Q: What does optB88-vdW give for PbHgTe₂ [R3̄m] (remark: without LO-TO splitting)?
A: The highest Γ-point phonon frequency is 100 1/cm.

Task: estimate the PBE+D3(BJ) result for InGaSeTe [R3m] (remark: without LO-TO splitting).
Answer: highest Γ-point phonon frequency 245 1/cm

Q: What does LDA give for SnZnO2 [P4/nmm] (remark: without LO-TO splitting)?
A: The highest Γ-point phonon frequency is 558 1/cm.

Q: What does PET-MAD-S 1.6 (machine-learned potential) give for rutile GeO₂ [P4₂/mnm] ([100], [001] shear strain component = +6.75%) (remark: without LO-TO splitting)?
A: The highest Γ-point phonon frequency is 847 1/cm.
Measurements on unstrained GeO2 (rutile, P42/mnm) find a highest zone-centre phonon of 870 cm⁻¹ (single crystal, nonpolarized backscattering Raman).

Q: What does PBE give for Zr₃TiSe₈ [Amm2] (remark: without LO-TO splitting)?
A: The highest Γ-point phonon frequency is 291 1/cm.

Task: estimate the PBEsol result for LaO [Fm3̄m] (remark: without LO-TO splitting).
Answer: highest Γ-point phonon frequency 347 1/cm

Task: estimate the PET-OMAD-S (machine-learned potential) result for WMoO6 [P6/mmm] (remark: without LO-TO splitting).
Answer: highest Γ-point phonon frequency 986 1/cm

Q: What does PBE give for tetrataenite (NiFe) (remark: without LO-TO splitting)?
A: The highest Γ-point phonon frequency is 286 1/cm.

Task: estimate the PBEsol result for SnSiO₄ [Cmmm] ((001)-plane biaxial strain: -1.5%, cell clamped out of plane) (remark: without LO-TO splitting).
Answer: highest Γ-point phonon frequency 870 1/cm

Q: What does MACE-MPA-0 (machine-learned potential) give for Zn₂BiBr [R3̄m] (remark: doubtful: it relaxed to a cell whose proportions differ from the given one's by over 8%; without LO-TO splitting)?
A: The highest Γ-point phonon frequency is 129 1/cm.

Task: estimate the SevenNet-l3i5 (machine-learned potential) result for AlIn₂GaAs₄ [P4̄2m] (+0.8% uniaxial strain parallel to [001]) (remark: without LO-TO splitting).
Answer: highest Γ-point phonon frequency 307 1/cm

Q: What does EAM (force field) give for CoPtPd [P3m1] (remark: without LO-TO splitting)?
A: The highest Γ-point phonon frequency is 248 1/cm.

Q: What does PET-OMat-S (machine-learned potential) give for NaLiV₄O₈ [F4̄3m] (remark: without LO-TO splitting)?
A: The highest Γ-point phonon frequency is 637 1/cm.

Task: estimate the PBE result for SnMgO₂ [P4/nmm] (remark: without LO-TO splitting).
Answer: highest Γ-point phonon frequency 540 1/cm

Q: What does MACE-MPA-0 (machine-learned potential) give for PtPdGeSi [Pmc21] (remark: without LO-TO splitting)?
A: The highest Γ-point phonon frequency is 331 1/cm.

Task: estimate the LDA result for CuPt-type InGaAs₂ (remark: without LO-TO splitting).
Answer: highest Γ-point phonon frequency 254 1/cm